We ran SevenNet-0 (machine-learned potential) on Sc5Zr3Si8 in C2 and found that its bulk modulus is 112 GPa.
When NbHf in Cm is calculated with PET-MAD-S 1.6 (machine-learned potential), the volume is 20.2 Å³/atom.
We ran DFT-PBE on NiMo3Ti2 in Cm (under 1.5 GPa pressure) and found that its lattice constant a is 9.246 Å, its lattice constant b is 2.645 Å, its lattice constant c is 8.436 Å, its density is 8.060 g/cm³, its mean distance to the nearest neighbour is 2.623 Å and its shortest distance from Mo to its first shell of neighbours is 2.590 Å.
When NiCoRu2Si8 in P2/m is calculated with DFT-PBE, the lattice constant a is 6.604 Å, the lattice constant b is 3.829 Å, the lattice constant c is 7.043 Å, the density is 5.340 g/cm³, the mean distance to the nearest neighbour is 2.337 Å and the β of the conventional cell is 108.1 °.
When Ta2Re2SeTe7 in P3m1 (at 4.5 GPa) is calculated with r²SCAN+rVV10, the calculated band gap is 0.00 eV.
We ran LAK on MnFeB2 in P21/m and found that its magnetic moment is 1.09 μB/atom. When MnFeB2 (alloy, Pnma) is measured, the saturation moment per atom is 0.6816 μB (magnetometry).
We ran PET-OMat-S (machine-learned potential) on Zn3Mg3S5Se in P3m1 and found that its bulk modulus is 58 GPa.
When TaNbC2 in R-3m is calculated with DFT-PBEsol, the volume is 11.0 Å³/atom.
When TiCo2Al in P4/mmm is calculated with DFT (r2SCAN), the volume is 12.4 Å³/atom.
We ran DFT-PBEsol on Mo2ZrHfN4 in Pmm2 and found that its volume is 10.6 Å³/atom.
We ran PET-OMat-S (machine-learned potential) on ZrPbCu2Se4 in Pm and found that its lowest optical phonon at the zone centre (negative if imaginary) is 46.36 cm⁻¹.
When ZrBa2S4 in I4/mmm is calculated with WC, the formation energy is -2.14 eV/atom.
We ran DFT-PBE on RhCo in C2/m (at the lattice parameters of RuRh) and found that its density of states within about 0.2 eV of the Fermi level is 1.613 states/eV per atom, its mean Fermi velocity is 2.519 10⁵ m/s, its spin polarisation near the Fermi level is -30.22 %, its largest spin moment on one atom is 1.944 μB, its Drude plasma energy (mean over directions) is 5.240 eV and its resistivity times mean free path, ρλ (mean over directions) is 6.724 10⁻¹⁶ Ω m².
When TiWO4 in Cmmm (ε_[100] = -1%, uniaxial) is calculated with DFT-PBE, the volume is 11.0 Å³/atom.
When CeNiSi2 in Cmcm (-3% biaxial strain in the (001) plane, other dimensions held) is calculated with DFT-PBE, the density of states within about 0.2 eV of the Fermi level is 0.982 states/eV per atom, the energy relative to the unstrained cell is 30.33 meV/atom and the mean in-plane stress, positive in tension is -10.25 GPa.
We ran rev-vdW-DF2 on beta-SnS in Cmcm (remark: doubtful) and found that its hole mass (harmonic mean over directions) is 0.122 m_e. As measured, SnS (orthorhombic, Pnma) has a hole mass of 0.95 m_e (density-of-states).
We ran DFT-PBEsol on CoMgTe2 in P-4m2 (remark: not the ground state) and found that its calculated band gap is 0.00 eV.
We ran DFT-PBEsol on Pb2NiLi6 in P-62m and found that its volume is 18.0 Å³/atom.
We ran revPBE on In6P5As in C222 and found that its calculated band gap is 0.59 eV.
When Nb2TaN3 in C2/m is calculated with DFT (r2SCAN), the shortest distance from Ta to its first shell of neighbours is 2.088 Å and the longest distance from Ta to its first shell of neighbours is 2.201 Å.
When SnAg2Au3 in C2/m is calculated with DFT-PBE, the density of states within about 0.2 eV of the Fermi level is 0.236 states/eV per atom.
We ran MACE-MPA-0 (machine-learned potential) on O3-NaCrO2 in R-3m (remark: not the ground state) and found that its volume is 10.9 Å³/atom.
We ran DFT-PBE on In3Sc3YN7 in I4mm (remark: doubtful: the gap is so narrow that the bands may be inverted) and found that its electron effective mass is 0.23 m_e.
When Co3FeNb3B7 in Cmcm is calculated with DFT-PBE, the largest spin moment on one atom is 0.000 μB.
When alpha-NaFeO2-type SrHfN2 in R-3m is calculated with revPBE, the calculated band gap is 0.29 eV.
When AlGa2In2N5 in Imm2 (+1% equibiaxial strain in (001)) is calculated with DFT (LDA), the electron effective mass is 0.12 m_e.
We ran PET-MAD-S 1.6 (machine-learned potential) on PtRu in R-3m (-0.5% equibiaxial strain in (0001)) and found that its volume is 14.2 Å³/atom.
When ScSnGeSbSe5 in P3m1 (+2% biaxial strain in the (0001) plane) is calculated with DFT (r2SCAN), the hole mass (harmonic mean over directions) is 1.055 m_e.
When Sc2BiLaO6 in P-3m1 is calculated with DFT-PBEsol, the formation energy is -2.96 eV/atom.
We ran DFT-PBE on HfSi3O8 in C2 and found that its lattice constant a is 7.546 Å, its lattice constant b is 7.669 Å, its lattice constant c is 7.603 Å, its density is 2.949 g/cm³, its mean distance to the nearest neighbour is 1.653 Å and its β of the conventional cell is 90.01 °.
When Co2VGe in Fm-3m is calculated with SevenNet-0 (machine-learned potential) (remark: without LO-TO splitting), the highest zone-center phonon is 204 cm-1.
When GaPbLi2 in P4/mmm (at the lattice parameters of Li2PbSn) is calculated with DFT-PBE (remark: doubtful: the k-mesh, or the interpolation on it, may be too coarse), the density of states within about 0.2 eV of the Fermi level is 0.330 states/eV per atom and the mean Fermi velocity is 8.862 10⁵ m/s.